First-principles data

* NiCaF$_{6}$ [R$\bar{3}$, no. 148]: PBEsol elastic constant C33 64.31 GPa, elastic constant C44 32.89 GPa, longitudinal speed of sound in a polycrystal 3.769 km/s, transverse speed of sound in a polycrystal 2.266 km/s, elastic Debye temperature 319.0 K
* CuYSi [P6$_{3}$/mmc, no. 194]: HSE06 elastic constant C33 125.4 GPa, elastic constant C44 69.26 GPa, Poisson's ratio (Hill average) 0.216, longitudinal speed of sound in a polycrystal 5.923 km/s, transverse speed of sound in a polycrystal 3.565 km/s, elastic Debye temperature 442.6 K
* AgGaSe2 [P42/m], on the lattice of AgAlSe2: r2SCAN elastic constant C33 42.66 GPa, elastic constant C44 1.32 GPa, Poisson's ratio (Hill average) 0.339
* Al$_{4}$NiRhRu$_{2}$ [P4mm, no. 99]: PBEsol elastic constant C33 348.3 GPa, elastic constant C44 119.0 GPa, Poisson's ratio (Hill average) 0.270, longitudinal speed of sound in a polycrystal 6.783 km/s, transverse speed of sound in a polycrystal 3.810 km/s, elastic Debye temperature 539.0 K
* CBrN [R3m, no. 160], fixed CIN cell: r²SCAN+D3(BJ) elastic constant C33 32.93 GPa, elastic constant C44 1.62 GPa, Poisson's ratio (Hill average) 0.136
* Cu2NiSn [P4/nmm]: PBEsol elastic constant C33 168.6 GPa, elastic constant C44 74.79 GPa, Poisson's ratio (Hill average) 0.374, longitudinal speed of sound in a polycrystal 4.645 km/s, transverse speed of sound in a polycrystal 2.083 km/s, elastic Debye temperature 295.3 K
* Al$_{2}$CrNb$_{3}$Si$_{2}$ [P3m1, no. 156]: r2SCAN elastic constant C33 194.8 GPa, elastic constant C44 131.6 GPa, Poisson's ratio (Hill average) 0.309, longitudinal speed of sound in a polycrystal 6.288 km/s, transverse speed of sound in a polycrystal 3.303 km/s, elastic Debye temperature 429.5 K
* ZnPd$_{2}$CoSc$_{4}$ [R$\bar{3}$m, no. 166]: r2SCAN elastic constant C33 166.0 GPa, elastic constant C44 45.55 GPa, Poisson's ratio (Hill average) 0.326, longitudinal speed of sound in a polycrystal 5.210 km/s, transverse speed of sound in a polycrystal 2.648 km/s, elastic Debye temperature 341.5 K
* calcium wolframate [I4$_{1}$/a, no. 88]: r2SCAN elastic constant C33 135.6 GPa, elastic constant C44 34.13 GPa, Poisson's ratio (Hill average) 0.305, longitudinal speed of sound in a polycrystal 4.720 km/s, transverse speed of sound in a polycrystal 2.498 km/s, elastic Debye temperature 352.8 K [measured: C33 128 GPa (single crystal, 293 K), C44 33.7 GPa (scheelite, single crystal, 298 K), Poisson's ratio 0.293 (tetragonal, 295 K, Hill average of single-crystal elastic constants), longitudinal speed of sound 4.616 km/s (tetragonal, 293 K, Hill average of single-crystal elastic constants), transverse speed of sound 2.472 km/s (tetragonal, 293 K, Hill average of measured adiabatic single-crystal elastic constants), Debye temperature 349.1 K (tetragonal, 293 K, from elastic constants, Hill average of single-crystal elastic constants)]
* Ag$_{3}$Nb$_{4}$ [P6/mmm, no. 191]: PBEsol elastic constant C33 304.9 GPa, elastic constant C44 53.98 GPa, Poisson's ratio (Hill average) 0.334, longitudinal speed of sound in a polycrystal 5.210 km/s, transverse speed of sound in a polycrystal 2.603 km/s, elastic Debye temperature 336.4 K
* ZrSe2 [R-3m]: LDA elastic constant C33 40.50 GPa, elastic constant C44 3.94 GPa, Poisson's ratio (Hill average) 0.303
* CaH$_{2}$Se$_{2}$ [P$\bar{3}$m1, no. 164]: r²SCAN+rVV10 elastic constant C33 22.39 GPa, elastic constant C44 10.55 GPa, Poisson's ratio (Hill average) 0.296
* Li [I4/mmm]: r2SCAN elastic constant C33 13.82 GPa, elastic constant C44 11.79 GPa, Poisson's ratio (Hill average) 0.348, longitudinal speed of sound in a polycrystal 5.867 km/s, transverse speed of sound in a polycrystal 2.830 km/s, elastic Debye temperature 343.5 K [measured: Li (Im-3m): transverse speed of sound 2820 m/s, or 2.82 km/s (at 12 MHz); Li (bcc, Im-3m): Poisson's ratio 0.36 (298 K); Li (phase not stated): longitudinal speed of sound 6.03 km/s (83 K), Debye temperature 344 K (limit as T approaches 0 K)]
* Ru$_{5}$Ti$_{3}$ [P4/mmm, no. 123]: PBEsol elastic constant C33 397.1 GPa, elastic constant C44 102.9 GPa, Poisson's ratio (Hill average) 0.309, longitudinal speed of sound in a polycrystal 6.395 km/s, transverse speed of sound in a polycrystal 3.363 km/s, elastic Debye temperature 463.9 K
* Sr3AsClBr2 [P4/mmm]: r2SCAN elastic constant C33 78.76 GPa, elastic constant C44 14.70 GPa, Poisson's ratio (Hill average) 0.234, longitudinal speed of sound in a polycrystal 4.083 km/s, transverse speed of sound in a polycrystal 2.406 km/s, elastic Debye temperature 244.7 K
* Pt8Li [I4/mmm]: PBEsol elastic constant C33 346.7 GPa, elastic constant C44 125.1 GPa, Poisson's ratio (Hill average) 0.325, longitudinal speed of sound in a polycrystal 4.426 km/s, transverse speed of sound in a polycrystal 2.253 km/s, elastic Debye temperature 307.7 K
* ZnNiFe$_{2}$C [P4/mmm, no. 123]: PBEsol elastic constant C33 372.6 GPa, elastic constant C44 66.22 GPa, largest spin moment on one atom 1.354 μB, Poisson's ratio (Hill average) 0.307, longitudinal speed of sound in a polycrystal 6.586 km/s, transverse speed of sound in a polycrystal 3.475 km/s
* γ-H$_{4}$NI: LDA elastic constant C33 23.67 GPa, elastic constant C44 8.33 GPa, Poisson's ratio (Hill average) 0.246
* Ni$_{2}$Ru$_{4}$Ti$_{2}$B [I4/mmm, no. 139]: PBEsol elastic constant C33 333.9 GPa, elastic constant C44 134.2 GPa, Poisson's ratio (Hill average) 0.301, longitudinal speed of sound in a polycrystal 6.639 km/s, transverse speed of sound in a polycrystal 3.542 km/s, elastic Debye temperature 509.2 K
* AlRu$_{2}$Ti$_{3}$ [P4/mmm, no. 123]: HSE06 elastic constant C33 245.1 GPa, elastic constant C44 115.9 GPa, Poisson's ratio (Hill average) 0.284, longitudinal speed of sound in a polycrystal 6.803 km/s, transverse speed of sound in a polycrystal 3.737 km/s, elastic Debye temperature 506.4 K
* Pt$_{5}$ScAs [P4/mmm, no. 123]: r2SCAN elastic constant C33 286.4 GPa, elastic constant C44 75.07 GPa, Poisson's ratio (Hill average) 0.336, longitudinal speed of sound in a polycrystal 4.387 km/s, transverse speed of sound in a polycrystal 2.181 km/s, elastic Debye temperature 287.9 K
* Sc2O3 [P63/mmc], on the lattice of Ga2O3: HSE06 elastic constant C33 466.9 GPa, elastic constant C44 71.76 GPa, Poisson's ratio (Hill average) 0.404, longitudinal speed of sound in a polycrystal 9.968 km/s, transverse speed of sound in a polycrystal 3.997 km/s, elastic Debye temperature 621.8 K [measured: Sc2O3 (Ia-3): longitudinal speed of sound 8.8 km/s (at room temperature, by ultrasonic pulse-echo, on a polycrystal), transverse speed of sound 4.8 km/s (at room temperature, by ultrasonic pulse-echo, on a polycrystal); unstrained Sc2O3 (Ia-3): Poisson's ratio 0.288 (polycrystal, 99.8% dense, ultrasonic pulse-echo)]
* Sr3Al3Si2NbO14 [P321]: r2SCAN elastic constant C33 208.2 GPa, elastic constant C44 64.48 GPa, Poisson's ratio (Hill average) 0.276, longitudinal speed of sound in a polycrystal 6.719 km/s, transverse speed of sound in a polycrystal 3.738 km/s, elastic Debye temperature 529.8 K
* NiCoZr$_{2}$Si$_{2}$ [R$\bar{3}$m, no. 166]: PBEsol elastic constant C33 176.8 GPa, elastic constant C44 62.07 GPa, Poisson's ratio (Hill average) 0.365, longitudinal speed of sound in a polycrystal 5.824 km/s, transverse speed of sound in a polycrystal 2.687 km/s, elastic Debye temperature 354.9 K